Within r²SCAN, Ag2CdS4Si in Pmn21, No. 31 is found to have a dω_max/dP of 8.0 cm-1/GPa, a −d ln ω_max/d ln V of 0.93, a minimum mode Grüneisen parameter for frequencies at or above 50 cm-1 of 0.2 and a modulus of volume elasticity of 60 GPa.

CdIn2GeAs4 in I-42m was studied in r²SCAN+rVV10, where its dω_max/dP equals 6.2 cm-1/GPa, its −d ln ω_max/d ln V equals 1.49, its minimum mode Grüneisen parameter for frequencies at or above 50 cm-1 equals -0.4 and its modulus of volume elasticity equals 62 GPa.

B4CoSc in Pbam, No. 55 was studied in r²SCAN, where its dω_max/dP equals 5.3 cm-1/GPa, its −d ln ω_max/d ln V equals 1.23, its minimum mode Grüneisen parameter for frequencies at or above 50 cm-1 equals 0.63 and its modulus of volume elasticity equals 232 GPa.

yttrium platinum antimonide in F-43m, No. 216 was studied in r²SCAN, where its dω_max/dP equals 3.1 cm-1/GPa, its −d ln ω_max/d ln V equals 1.84, its minimum mode Grüneisen parameter for frequencies at or above 50 cm-1 equals 1.84 and its modulus of volume elasticity equals 108 GPa.

epsilon-Al8Fe5 was studied in r²SCAN, where its dω_max/dP equals 4.0 cm-1/GPa, its −d ln ω_max/d ln V equals 1.24, its minimum mode Grüneisen parameter for frequencies at or above 50 cm-1 equals 1.24 and its modulus of volume elasticity equals 132 GPa.

Within r²SCAN, NASICON-type NTP is found to have a dω_max/dP of 6.5 cm-1/GPa, a −d ln ω_max/d ln V of 0.61, a minimum mode Grüneisen parameter for frequencies at or above 50 cm-1 of -21.6 and a modulus of volume elasticity of 114 GPa.

hafnium metal in P63/mmc, No. 194 was studied in r²SCAN, where its dω_max/dP equals 1.8 cm-1/GPa, its −d ln ω_max/d ln V equals 1.70, its minimum mode Grüneisen parameter for frequencies at or above 50 cm-1 equals -0.6 and its modulus of volume elasticity equals 106 GPa. Measurements on Hf (hcp, P63/mmc) find a bulk modulus of 109 GPa (polycrystal, 298 K).

Within r²SCAN, distrontium titanate in P21/c, No. 14 is found to have a dω_max/dP of 4.8 cm-1/GPa, a −d ln ω_max/d ln V of 0.51, a minimum mode Grüneisen parameter for frequencies at or above 50 cm-1 of 0.27 and a modulus of volume elasticity of 85 GPa.

Within r²SCAN, ZrFe4Al8 in I4/mmm is found to have a dω_max/dP of 5.0 cm-1/GPa, a −d ln ω_max/d ln V of 1.54, a minimum mode Grüneisen parameter for frequencies at or above 50 cm-1 of 0.83 and a modulus of volume elasticity of 129 GPa.

Within r²SCAN, Ba2Cr3As2O2 in I4/mmm is found to have a dω_max/dP of 9.6 cm-1/GPa, a −d ln ω_max/d ln V of 1.55, a minimum mode Grüneisen parameter for frequencies at or above 50 cm-1 of 0.4 and a modulus of volume elasticity of 71 GPa.

LaBiO3 in R3c was studied in r²SCAN, where its dω_max/dP equals -3.0 cm-1/GPa, its −d ln ω_max/d ln V equals -0.22, its minimum mode Grüneisen parameter for frequencies at or above 50 cm-1 equals -0.8 and its modulus of volume elasticity equals 39 GPa.

cubic perovskite AgF3Zn was studied in r²SCAN, where its dω_max/dP equals 11.5 cm-1/GPa, its −d ln ω_max/d ln V equals 2.36, its minimum mode Grüneisen parameter for frequencies at or above 50 cm-1 equals -1.5 and its modulus of volume elasticity equals 99 GPa.

N8O6P6Sr3 in P-3, No. 147 was studied in r²SCAN, where its dω_max/dP equals 2.3 cm-1/GPa, its −d ln ω_max/d ln V equals 0.17, its minimum mode Grüneisen parameter for frequencies at or above 50 cm-1 equals 0.08 and its modulus of volume elasticity equals 93 GPa.

CuGe2Hf in P4/nmm, No. 129 was studied in r²SCAN, where its dω_max/dP equals 3.3 cm-1/GPa, its −d ln ω_max/d ln V equals 1.79, its minimum mode Grüneisen parameter for frequencies at or above 50 cm-1 equals 1.24 and its modulus of volume elasticity equals 131 GPa.

Ag2BaGe2 in I4/mmm, No. 139 was studied in r²SCAN, where its dω_max/dP equals 6.2 cm-1/GPa, its −d ln ω_max/d ln V equals 2.00, its minimum mode Grüneisen parameter for frequencies at or above 50 cm-1 equals 1.9 and its modulus of volume elasticity equals 64 GPa.

Within r²SCAN, Cu2LuSi2 in I4/mmm, No. 139 is found to have a dω_max/dP of 5.9 cm-1/GPa, a −d ln ω_max/d ln V of 1.56, a minimum mode Grüneisen parameter for frequencies at or above 50 cm-1 of 1.54 and a modulus of volume elasticity of 128 GPa.

Co3Ga2Ge in Cmmm, No. 65 was studied in r²SCAN, where its dω_max/dP equals 3.2 cm-1/GPa, its −d ln ω_max/d ln V equals 2.23, its minimum mode Grüneisen parameter for frequencies at or above 50 cm-1 equals 1.2 and its modulus of volume elasticity equals 186 GPa.

stannic selenide in Fd-3m, No. 227 was studied in r²SCAN+rVV10, where its dω_max/dP equals 4.0 cm-1/GPa, its −d ln ω_max/d ln V equals 0.68, its minimum mode Grüneisen parameter for frequencies at or above 50 cm-1 equals 0.3 and its modulus of volume elasticity equals 40 GPa.

Within r²SCAN+U, GdMoO6Sr2 in P21/c, No. 14 is found to have a dω_max/dP of 5.4 cm-1/GPa, a −d ln ω_max/d ln V of 1.00, a minimum mode Grüneisen parameter for frequencies at or above 50 cm-1 of 0.32 and a modulus of volume elasticity of 142 GPa.

Within r²SCAN, CeMg3 in Fm-3m, No. 225 is found to have a dω_max/dP of 7.7 cm-1/GPa, a −d ln ω_max/d ln V of 1.21, a minimum mode Grüneisen parameter for frequencies at or above 50 cm-1 of 1.21 and a modulus of volume elasticity of 37 GPa.

zincospiroffite (O8Te3Zn2) was studied in r²SCAN, where its dω_max/dP equals 4.4 cm-1/GPa, its −d ln ω_max/d ln V equals 0.27, its minimum mode Grüneisen parameter for frequencies at or above 50 cm-1 equals -0.8 and its modulus of volume elasticity equals 46 GPa.

Within r²SCAN, IrO6Sr4 in R-3c, No. 167 is found to have a dω_max/dP of 4.9 cm-1/GPa, a −d ln ω_max/d ln V of 0.89, a minimum mode Grüneisen parameter for frequencies at or above 50 cm-1 of 0.63 and a modulus of volume elasticity of 106 GPa.

Bi2O5Ti in Cmc21, No. 36 was studied in r²SCAN, where its dω_max/dP equals -8.8 cm-1/GPa, its −d ln ω_max/d ln V equals -0.39 and its modulus of volume elasticity equals 39 GPa.

Within r²SCAN, IrSc2 in Fd-3m, No. 227 is found to have a dω_max/dP of 3.1 cm-1/GPa, a −d ln ω_max/d ln V of 1.30, a minimum mode Grüneisen parameter for frequencies at or above 50 cm-1 of 0.6 and a modulus of volume elasticity of 122 GPa.

Ag2GaAlTe4 in I-4 was studied in r²SCAN+rVV10, where its dω_max/dP equals 8.2 cm-1/GPa, its −d ln ω_max/d ln V equals 1.33, its minimum mode Grüneisen parameter for frequencies at or above 50 cm-1 equals -0.4 and its modulus of volume elasticity equals 50 GPa.

Within r²SCAN+U, FeMn2O6Sb in P21/c, No. 14 is found to have a dω_max/dP of 4.8 cm-1/GPa, a −d ln ω_max/d ln V of 1.27, a minimum mode Grüneisen parameter for frequencies at or above 50 cm-1 of 0.34 and a modulus of volume elasticity of 186 GPa.

Heusler Ni2ZrGa in Fm-3m was studied in r²SCAN, where its dω_max/dP equals 2.4 cm-1/GPa, its −d ln ω_max/d ln V equals 1.78, its minimum mode Grüneisen parameter for frequencies at or above 50 cm-1 equals 1.78 and its modulus of volume elasticity equals 168 GPa.

BaGe3Rh in I4mm, No. 107 was studied in r²SCAN, where its dω_max/dP equals 5.3 cm-1/GPa, its −d ln ω_max/d ln V equals 2.12, its minimum mode Grüneisen parameter for frequencies at or above 50 cm-1 equals 1.2 and its modulus of volume elasticity equals 85 GPa.

beta-Ca2SiO4 in P21/c was studied in r²SCAN, where its dω_max/dP equals 5.0 cm-1/GPa, its −d ln ω_max/d ln V equals 0.55, its minimum mode Grüneisen parameter for frequencies at or above 50 cm-1 equals 0.28 and its modulus of volume elasticity equals 109 GPa. Experimentally, it has a bulk modulus of 103 GPa (powder).

Within r²SCAN+rVV10, Cl2NbS2 in C2/m, No. 12 is found to have a dω_max/dP of 2.2 cm-1/GPa, a −d ln ω_max/d ln V of 0.09, a minimum mode Grüneisen parameter for frequencies at or above 50 cm-1 of 0.08 and a modulus of volume elasticity of 24 GPa.

Ho2O4SSi in Pbcm, No. 57 was studied in r²SCAN, where its dω_max/dP equals 4.5 cm-1/GPa, its −d ln ω_max/d ln V equals 0.46, its minimum mode Grüneisen parameter for frequencies at or above 50 cm-1 equals -1.0 and its modulus of volume elasticity equals 102 GPa.

Within r²SCAN, AlCrS4Zn in Imma, No. 74 is found to have a dω_max/dP of 7.1 cm-1/GPa, a −d ln ω_max/d ln V of 1.60, a minimum mode Grüneisen parameter for frequencies at or above 50 cm-1 of -0.2 and a modulus of volume elasticity of 95 GPa.